Calculated properties

When Zn$_{2}$MgO$_{3}$ (Ama2) is calculated with HSE06@PBE, the calculated band gap is 3.22 eV. In the lab, Zn2MgO3 (alloy, P63mc) shows a band gap of 3.99 eV (film, optical transmission). We ran HSE06@PBE on antifluorite rubidium oxide (Fm$\bar{3}$m) and found that its calculated band gap is 2.96 eV. We ran rVV10 on a sheet of MoSeTe (P63mc) (2 layers) and found that its calculated band gap is 0.63 eV. We ran HSE06@PBE on CdMg$_{5}$O$_{6}$ (C2/m) and found that its calculated band gap is 4.42 eV. When GaB$_{5}$Sb$_{6}$ (Cm) is calculated with r2SCAN, the calculated band gap is 0.35 eV. When the ilmenite-type sodium bismuthate (11$\bar{2}$0) surface (8.4-Å-thick slab) is calculated with HSE06, the calculated band gap is 2.41 eV. Experiment gives bulk NaBiO3 (R-3) a band gap of 2.6 eV. We ran HSE06 on InAl$_{5}$As$_{3}$P$_{3}$ (P1) and found that its calculated band gap is 2.16 eV. We ran GW (G0W0@PBEsol) on tungsten trioxide (WO$_{3}$) (P4/nmm) and found that its calculated band gap is 1.24 eV. In the lab, WO3 (monoclinic, P21/c) shows a band gap of 2.8 eV.